Within HSE06, PPtSr in P6₃/mmc is found to have a calculated VBM–CBM gap of 0.00 eV.
Hf2NbC3 in P-3m1 (-0.8% uniaxial strain along [0001]) was studied in HSE06, where its calculated VBM–CBM gap equals 0.00 eV.
HfS₅SeSn₂ in Cm (uniaxially strained by -1.5% along [001]) was studied in evGW0@PBEsol, where its calculated VBM–CBM gap equals 1.44 eV.
Within optB86b-vdW, B₂Ir₂RhSc in Cmmm is found to have a calculated VBM–CBM gap of 0.00 eV.
Within HSE06, AgBaGaGe₂ in I4̄m2 is found to have a calculated VBM–CBM gap of 0.00 eV.
Within DD-r2SCANH, F₆MnZr in Fm3̄m (at the lattice parameters of MnTiF₆) is found to have a calculated VBM–CBM gap of 8.47 eV.
Cu2InBSe4 in I-4 was studied in GW (G0W0 from r2SCAN), where its calculated VBM–CBM gap equals 1.29 eV.
Within HISS, MgP₂Sb₂Si₂Zn in C2 is found to have a calculated VBM–CBM gap of 1.33 eV.
SbTeCl in P63mc was studied in GW (G0W0 from PBE), where its calculated VBM–CBM gap equals 1.46 eV.
In experiments on Cd0.5Zn0.5S0.5Se0.5 (wurtzite, P63mc), the band gap is 2.43 eV (film, 300 K, optical transmission). Within mBJ, CdSSeZn in P3m1 (-1.6% isotropic strain within the (0001) plane) is found to have a calculated VBM–CBM gap of 2.55 eV.
AsFLaRh in P4/nmm was studied in PBEsol+DMFT, where its calculated VBM–CBM gap equals 0.00 eV.
Experiment gives unstrained Mg2O4Si (forsterite, Pnma) a band gap of 7.8 eV. spinel Mg₂O₄Si (-2.4% isotropic strain within the (001) plane) was studied in PBEsol, where its calculated VBM–CBM gap equals 5.17 eV.
BaO₆SrTeZn in Cm was studied in HSE06, where its calculated VBM–CBM gap equals 2.96 eV.
Within PBEsol, AlCuTa in P4/nmm is found to have a calculated VBM–CBM gap of 0.00 eV.
Within HSEsol, Mo₂S₂SeTe in Cm (+2% biaxial strain in (100), no Poisson relaxation) is found to have a calculated VBM–CBM gap of 0.88 eV.
Hg₂S₄SeZn₃ in Imm2 (at the lattice parameters of Cd₂Zn₃S₄Se) was studied in HSE06, where its calculated VBM–CBM gap equals 1.53 eV.